DFT results

Task: estimate the PBE result for Zr5SiN8 (I-4).
Answer: mean atomic volume 13.6 A^3/atom

Q: What does PET-OMat-S (machine-learned potential) give for Zr2Nb2MoC5 (R-3m)?
A: The mean atomic volume is 11.8 A^3/atom.

Q: What does PBEsol give for MnFeCo2 (Imm2) ((001) biaxial strain, ε = +1.2%)?
A: The mean atomic volume is 11.3 A^3/atom.

Task: estimate the PBE result for Al2AsSb (R3m) ((10-10) biaxial strain, ε = +1.6%).
Answer: mean atomic volume 27.4 A^3/atom

Q: What does r2SCAN give for In7P5As2 (C2) (C2-ordered, unlike-pair fraction 48%)?
A: The mean atomic volume is 26.5 A^3/atom.

Q: What does PBE+D3(BJ) give for WSeTe (P-6m2) ((0001) biaxial strain, ε = +0.75%)?
A: The mean atomic volume is 22.2 A^3/atom.

Task: estimate the PBE result for Cs2MoNaF6 (Fm-3m).
Answer: mean atomic volume 18.2 A^3/atom

Task: estimate the PBE+D3(BJ) result for Sb2SeTe2 (R3m) (uniaxial [1-100] strain of +0.5%).
Answer: mean atomic volume 29.6 A^3/atom
When unstrained Sb2SeTe2 (R-3m) is measured, the volume is 30.32 Å³/atom (302 K, diffraction).